{"formula": "In₂SnTeO₈", "sg": "Cmmm", "xc": "MACE-MPA-0+D3(BJ) (machine-learned potential)", "bulk modulus B [GPa]": 161}
{"formula": "BaCdSnO₄", "sg": "Pmc2₁", "xc": "DD-PBE0", "theoretical bandgap [eV]": 3.74}
{"formula": "In₂AlGaTe₄", "sg": "I4̄2m", "xc": "r2SCAN+SOC", "average volume per atom [Å^3/atom]": 31.2}
{"formula": "CsZnAs", "sg": "P-6m2", "xc": "PET-OMat-S+D3(BJ) (machine-learned potential)", "frequency of the lowest Γ-point optical mode (negative values denote imaginary frequencies) [cm^-1]": 58.77, "mean phonon thermal conductivity κph at a temperature of 300 K [W/m-K]": 2.882, "κL perpendicular to c at 300 K [W/m-K]": 3.618, "lattice thermal conductivity in the c direction at 300 K [W/m-K]": 1.410, "directionally averaged lattice thermal conductivity at 300 K without isotope scattering [W/m-K]": 2.917}
{"formula": "TiNbAl₂", "sg": "Pmn2₁", "xc": "PET-OMAD-S (machine-learned potential)", "speed of sound (shear waves, polycrystal) [km s⁻¹]": 3.651, "Debye temperature (elastic) [K]": 478.9}
{"formula": "ScRhPdCu", "sg": "Pmmm", "xc": "DFT (PBEsol)", "density of states within about 0.2 eV of the Fermi energy [states/eV per atom]": 0.551, "average vF [10⁵ m/s]": 4.116, "Hill-averaged shear modulus GH [GPa]": 70.48, "Young's modulus (Voigt–Reuss–Hill average) [GPa]": 185.7, "isotropically averaged Drude plasma energy [eV]": 4.526, "direction-averaged ρλ [10⁻¹⁶ Ω m²]": 11.83}
{"formula": "BiSb₃Te₄I₄", "sg": "P3m1", "xc": "HSE06+D3(BJ)", "theoretical bandgap [eV]": 1.17}
{"formula": "In₄AlGaP₂As₄", "sg": "Cm", "case": "-1.5% (001) biaxial strain", "xc": "HSE06 hybrid DFT", "remark": "without LO-TO splitting", "top zone-centre optical mode [cm^-1]": 370}
{"formula": "Zr2AlSi2", "sg": "C2/c", "xc": "DFT (PBEsol)", "remark": "without LO-TO splitting", "top zone-centre optical mode [cm^-1]": 441}
{"formula": "BaZnTe₂O₇", "sg": "Ama2", "xc": "r2SCAN+D3(BJ)+SOC", "average volume per atom [Å^3/atom]": 14.0, "lab value": "volume = 14.12 Å³/atom (296 K, diffraction)"}
{"formula": "Hg₂Ge₂P₃Sb", "sg": "C2", "xc": "HSE06 hybrid DFT", "theoretical bandgap [eV]": 0.28}
{"formula": "FrCdCl3", "sg": "P63/mmc", "xc": "r2SCAN-L", "average volume per atom [Å^3/atom]": 30.7}
{"formula": "RbKCaSnO4", "sg": "P2/m", "case": "-3% biaxial strain in the (001) plane", "xc": "DFT (PBEsol)", "average volume per atom [Å^3/atom]": 14.5}
{"formula": "LiNi2AsP", "sg": "Cmcm", "xc": "r2SCAN meta-GGA", "vL (polycrystal) [km s⁻¹]": 5.203, "speed of sound (shear waves, polycrystal) [km s⁻¹]": 2.391, "Debye temperature (elastic) [K]": 333.5}
{"formula": "NiSn4", "sg": "Fmmm", "xc": "HSE12s", "theoretical bandgap [eV]": 0.00}
{"formula": "ZnHfBi", "sg": "P4/nmm", "xc": "HSE06 hybrid DFT", "formation enthalpy [eV/atom]": -0.23}
{"formula": "TiPt₂In", "sg": "P4/mmm", "case": "lattice parameters set to ScPt₂In values", "xc": "r2SCAN meta-GGA", "density of states within about 0.2 eV of the Fermi energy [states/eV per atom]": 0.679, "average vF [10⁵ m/s]": 3.443, "isotropically averaged Drude plasma energy [eV]": 3.915, "Drude plasma frequency for light polarized in the basal plane [eV]": 4.073, "intraband plasma energy for polarisation parallel to the c axis [eV]": 3.578, "direction-averaged ρλ [10⁻¹⁶ Ω m²]": 13.93}
{"formula": "LiSb₃O₄F₂", "sg": "Amm2", "xc": "DFT (PBEsol)", "remark": "doubtful", "electron band mass [m_0]": 0.50}
{"formula": "LiAuTe₂", "sg": "P3m1", "xc": "DFT-LDA", "density of states within about 0.2 eV of the Fermi energy [states/eV per atom]": 0.499, "average vF [10⁵ m/s]": 6.050}
{"formula": "ZnSnBr₆", "sg": "R3̄", "xc": "DFT (PBEsol)", "elastic stiffness c13 [GPa]": 19.91, "elastic stiffness c33 [GPa]": 59.99, "elastic stiffness c44 [GPa]": 16.88, "Poisson's ratio (Voigt–Reuss–Hill average)": 0.263, "vL (polycrystal) [km s⁻¹]": 2.956, "speed of sound (shear waves, polycrystal) [km s⁻¹]": 1.676}
{"formula": "Mg₃ZnSi₄O₁₂", "sg": "C2", "xc": "r2SCAN+D3(BJ)-ATM", "remark": "doubtful: it includes the strain energy of another functional's geometry", "alloy formation enthalpy from the Ibam parent compounds ZnSiO₃ and MgSiO₃ [meV atom⁻¹]": -2.118}
{"formula": "Na₂SrSbF", "sg": "P4/mmm", "xc": "DFT-LDA", "bulk modulus B [GPa]": 42}
{"formula": "MgAgO₂", "sg": "Cmmm", "xc": "SCAN", "density of states within about 0.2 eV of the Fermi energy [states/eV per atom]": 0.248}
{"formula": "DyNi₄Sn", "sg": "Cmmm", "xc": "PET-OMat-S (machine-learned potential)", "formation enthalpy [eV/atom]": -0.39}